Calculated properties

[revPBE] cubic Ti (space group #229): mean density of states in a window of roughly ±0.2 eV centred on E_F = 2.401 states/eV per atom, mean Fermi velocity ⟨v_F⟩ = 2.826 10⁵ m/s
[DFT-PBE] cubic Cs₂F₆MoNa (space group #225): cell volume per atom = 18 Å³/atom
[SevenNet-0 (machine-learned potential)] rhombohedral Ag₄AsBiSr (space group #160): cell volume per atom = 24 Å³/atom
[DFT-PBEsol] tetragonal O₄SiTi (space group #113): conduction-band effective mass = 2.08 m₀
[DFT-PBEsol] InAgO (space group Cmme): mean density of states in a window of roughly ±0.4 eV centred on E_F = 0.127 states/eV per atom
[DFT-PBEsol] SrC2N2S2 (space group C2/c), -1% biaxial strain in the (001) plane (remark: doubtful): conduction-band effective mass = 1.48 m₀
[DFT-PBE] tetragonal O₄TiV (space group #119): mean density of states in a window of roughly ±0.2 eV centred on E_F = 0.479 states/eV per atom, spin polarization around the Fermi energy = 91.90 %, max. atomic spin moment m_s = 1.041 μ_B
[DFT-r2SCAN] tetragonal Ruddlesden-Popper Hf₂O₇Sr₃, at 6 GPa: volume change = -3.640 %
[DFT-PBEsol] BaPbHfZrO6 (space group Pmmm) (remark: doubtful): conduction-band effective mass = 0.65 m₀
[HSEsol] Al₃GaIn₂S₉, sheet, on the lattice of In2GaSb3S9: calculated direct gap E_g,dir = 2.927 eV
[PET-OMAD-S (machine-learned potential)] monoclinic BiPb (space group #12), -1.6% biaxial strain in the (001) plane (remark: doubtful: it relaxed to a cell whose proportions differ from the given one's by over 8%): cell volume per atom = 32 Å³/atom
[GFN1-xTB (tight binding)] rhombohedral GeSi (space group #166): lowest optical-branch frequency at the BZ center (negative for an imaginary mode) = 69.94 1/cm
[DFT-PBE] Hf2WPtSi4 (space group Pm): ΔE_f = -0.5 eV atom⁻¹
[PBE+U] Li2Cr6AgO12 (space group P-3): max. atomic spin moment m_s = 2.740 μ_B
[revPBE] Ni (space group Fm-3m): elastic stiffness coefficient c12 = 145.3 GPa, elastic stiffness coefficient c44 = 121.3 GPa, max. atomic spin moment m_s = 0.620 μ_B; vs observed: C12 = 147 GPa (single crystal, bulk value, ultrasonic), C44 = 124.7 GPa (cubic, single crystal, 298 K), ordered moment = 0.6 μB (fcc, for Ni, 0 K, neutron diffraction)
[PET-MAD-S 1.6+D3(BJ) (machine-learned potential)] hexagonal InS (space group #187), +1.5% biaxial strain in the (0001) plane (remark: without LO-TO splitting): highest optical phonon frequency at Γ = 293 1/cm; vs observed: unstrained InS (Pnnm): highest zone-centre phonon = 317.6 cm⁻¹ (single crystal, 300 K, Raman scattering)
[DFT-PBEsol] trigonal Au₂CuPd (space group #156), at 8 GPa: cell volume per atom = 15 Å³/atom
[DFT-PBE] rhombohedral GaIn₃Sb₄ (space group #160): cell volume per atom = 35 Å³/atom
[DFT-r2SCAN] monoclinic CdTe₂Zn (space group #8), +3% biaxial strain in the (001) plane, other dimensions held: hole eff. mass (directional harmonic avg.) = 0.255 m₀, half-trace of the in-plane stress tensor (compression negative) = 2.580 GPa
[DFT-PBEsol] hexagonal B₄NbZr (space group #191), on the lattice of TiNbB4: B_0 = 389 GPa
[GFN1-xTB (tight binding)] trigonal Ge₅Sn₃ (space group #156), +1% biaxial strain in the (0001) plane: cell volume per atom = 28 Å³/atom
[DFT-PBEsol] trigonal GeSi₁₅ (space group #156), +2.4% shear strain between [0001] and [11-20]: strain-induced change in total energy = 1.695 meV per atom, σ_shear = 1.120 GPa
[RPBE] Ni2GeSi (space group P21), +1% biaxial strain in the (001) plane: mean density of states in a window of roughly ±0.2 eV centred on E_F = 0.361 states/eV per atom
[DFT-PBEsol] monoclinic C₂Mo₃V (space group #7): a-axis lattice constant = 4.651 Å, b-axis length = 5.946 Å, lattice parameter c = 5.131 Å, crystallographic density D_x = 8.492 g cm⁻³, mean NN distance = 2.050 Å, angle between the a and c axes of the conventional cell = 90.46 deg